| Compound | Symmetry | Case | Theory | Atomic volume [A^3/atom] | observed |
|---|---|---|---|---|---|
| TiIr3 intermetallic | No. 166 | - | DFT-r2SCAN | 14 | TiIr3 (Pm-3m): volume 14.36 Å³/atom (diffraction) |
| RbBe3ZnPAs2 | No. 25 | - | PET-OMAD-S (machine-learned potential) | 18 | - |
| 1T-MoTe2 | - | - | r²SCAN+rVV10 | 26 | MoTe2 (P63/mmc): volume 24.96 Å³/atom (diffraction) |
| zirconium cobalt germanide (ZrCoGe2) | No. 129 | - | DFT (LDA) | 15 | - |
| Zr4N3O | No. 65 | - | AM05 | 12 | - |
| Ta2CuPdAl2 intermetallic | No. 12 | - | r²SCAN+rVV10 | 15 | - |
| TiCu4Al | Cmmm | - | MACE-MPA-0 (machine-learned potential) | 13 | - |
| Pd3Ag intermetallic | No. 65 | - | r²SCAN+D3(BJ)-ATM | 15 | - |
| barium copper sulfide (Ba2CuS3) | No. 71 | - | HSE12 | 27 | - |
| Cs3Cd2Cl7 | I4/mmm | - | vdW-DF-C09 | 30 | - |
| strontium tantalum oxide (SrTa2O6) | No. 12 | - | DFT (LDA) | 14 | SrTa2O6 (Pnma): volume 13.12 Å³/atom (diffraction) |
| ZrTi2O | Cmmm | - | DFT-PBEsol | 14 | - |
| Cs2MoOF5 | No. 107 | - | DFT-PBEsol | 21 | - |
| CsRbLiInH6 | No. 156 | -1.6% biaxial strain parallel to (0001) | DFT-r2SCAN | 17 | - |
| Cs2NaFeCl6 double perovskite | - | - | DFT-PBEsol | 27 | volume 27.64 Å³/atom (300 K, diffraction) |
| Ti5W intermetallic | No. 65 | - | DFT-PBEsol | 16 | - |